Simulation summary

1. In$_3$Ga$_4$BP$_8$ (space group P3m1, trigonal): PET-OMAD-S (machine-learned potential) volume 21 Å^3/atom
2. W2Mo2S2Te5Se (space group Cm), +3% biaxial strain in the (001) plane: HSE06+D3 volume 24 Å^3/atom
3. CaFe$_2$C$_2$ (space group I4/mmm, tetragonal), at p = 2 GPa: DFT (PBEsol) volume 11 Å^3/atom
4. perovskite SrVO$_3$: SevenNet-l3i5 (machine-learned potential) volume 12 Å^3/atom; vs experiment: volume = 11.32 Å³/atom (diffraction)
5. wurtzite zinc(II) sulfide (space group P6$_3$mc, hexagonal), ε$_{biax}$ = -1.5% in the (11$\bar{2}$0) plane: Stillinger-Weber (force field) volume 20 Å^3/atom; vs experiment: unstrained ZnS (P63mc): volume = 19.81 Å³/atom (diffraction)
6. fcc metallic rhodium, ε$_{biax}$ = +1% in the (110) plane: TPSS volume 14 Å^3/atom; vs experiment: unstrained Rh (Fm-3m): volume = 13.75 Å³/atom (diffraction)
7. barium tin oxide (BaSnO$_3$) (space group Pm$\bar{3}$m, cubic), at p = 12 GPa: PET-OMat-S (machine-learned potential) volume 14 Å^3/atom; vs experiment: BaSnO3 (Pm-3m) at ambient pressure: volume = 13.87 Å³/atom (diffraction)
8. Nb$_2$PtPd$_3$ (space group Pmm2, orthorhombic), ε$_{biax}$ = +1.5% in the (100) plane: DFT (PBEsol) volume 16 Å^3/atom
9. BaNb2O6 (space group Pmma), +2.4% biaxial strain in the (001) plane: r2SCAN meta-GGA volume 15 Å^3/atom; vs experiment: unstrained BaNb2O6 (P21/c): volume = 13.86 Å³/atom (diffraction)
10. Pd$_4$Ni (space group R$\bar{3}$m, rhombohedral), spin-polarized, FM: r2SCAN meta-GGA volume 14 Å^3/atom
11. BaZn2As2 (space group P-3m1), -2% biaxial strain in the (0001) plane: PET-OMAD-S (machine-learned potential) volume 23 Å^3/atom; vs experiment: unstrained BaZn2As2 (Pnma): volume = 23.19 Å³/atom (diffraction)
12. InSbSSe$_2$ (space group P3m1, trigonal), -1% [11$\bar{2}$0] uniaxial strain: PET-OMAD-S+D3(BJ) (machine-learned potential) volume 23 Å^3/atom
13. PNO$_2$F$_6$ (space group C2/m, monoclinic), ε$_{biax}$ = +2% in the (001) plane: r2SCAN+D3(BJ) (remark: doubtful) volume 12 Å^3/atom
14. Fe2Co3Cu3 (space group P-4m2), -1% uniaxial strain along [110]: EAM (force field) volume 12 Å^3/atom
15. BaRu3Ni2 (space group P6/mmm): HSE06 hybrid DFT volume 16 Å^3/atom
16. NbC (space group P-6m2): OFR2 volume 12 Å^3/atom; vs experiment: NbC (Fm-3m): volume = 11.16 Å³/atom (diffraction)
17. C18H10F2N2Te4 (space group P-1): r2SCAN+D3(BJ) volume 12 Å^3/atom
18. La2AgPb (space group Fm-3m): PET-OMAD-S (machine-learned potential) volume 29 Å^3/atom
19. MnFe$_{14}$Si (space group Cmmm, orthorhombic), +1.5% [100] uniaxial strain: PET-OMat-S (machine-learned potential) volume 11 Å^3/atom
20. Nb$_4$Ge$_4$BiSb$_3$ (space group I4mm, tetragonal): PET-OMat-S (machine-learned potential) volume 20 Å^3/atom
21. LaGaBi$_2$ (space group P6/mmm, hexagonal): r2SCAN meta-GGA volume 30 Å^3/atom; vs experiment: volume = 29.10 Å³/atom (295 K, diffraction)
22. FePtAuCu (space group I-4m2): DFT (PBEsol) volume 14 Å^3/atom
23. SrLa$_2$Cu$_3$Ag$_3$ (space group P$\bar{6}$2m, hexagonal): PET-MAD-S 1.6 (machine-learned potential) volume 23 Å^3/atom
24. iron(III) oxyfluoride (FeOF) (space group P4$_1$2$_1$2, tetragonal): DFT (PBEsol) (remark: not the ground state; doubtful) volume 10 Å^3/atom
25. BaFeCoP$_2$ (space group F222, orthorhombic): r2SCAN meta-GGA volume 18 Å^3/atom
26. SrSbAsO$_6$ (space group P$\bar{3}$1m, trigonal): OFR2 volume 14 Å^3/atom
27. Ti$_2$AlO (space group P6$_3$/mmc, hexagonal): HSE06 hybrid DFT volume 13 Å^3/atom
28. RbAu$_2$PSe$_4$ (space group I222, orthorhombic), ε$_{biax}$ = +2.25% in the (001) plane: r2SCAN meta-GGA volume 31 Å^3/atom
29. SrHF (space group P4/nmm): PBEsol+D3 volume 16 Å^3/atom
30. RuAgF$_6$ (space group R$\bar{3}$, rhombohedral), +1.2% [0001] uniaxial strain: PET-OMat-S (machine-learned potential) volume 17 Å^3/atom
31. SnS (space group Imm2), +2% uniaxial strain along [001]: rev-vdW-DF2 volume 25 Å^3/atom; vs experiment: unstrained SnS (Pnma): volume = 24.54 Å³/atom (diffraction)
32. Al$_5$GaN$_5$As (space group P1, triclinic), ε$_{biax}$ = -1.2% in the (001) plane: HSE06 hybrid DFT volume 12 Å^3/atom